Calculated properties

When NdPd2Si2 [I4/mmm] is calculated with SevenNet-0 (machine-learned potential), the volume per atom is 18.0 Å^3/atom.

We ran DFT (PBE) on C15 Pd2Ca (at 1.5 gigapascals) and found that its volume per atom is 19.0 Å^3/atom.

When TiSiC2 [P3m1, trigonal] (-1.2% (0001) biaxial strain) is calculated with RPBE, the volume per atom is 11.9 Å^3/atom.

When A15 PtNb3 [Pm-3n, cubic] (uniaxial [110] strain of +1%) is calculated with DFT (PBEsol), the volume per atom is 16.9 Å^3/atom. In the lab, unstrained PtNb3 (Pm-3n) shows a volume of 16.96 Å³/atom (diffraction).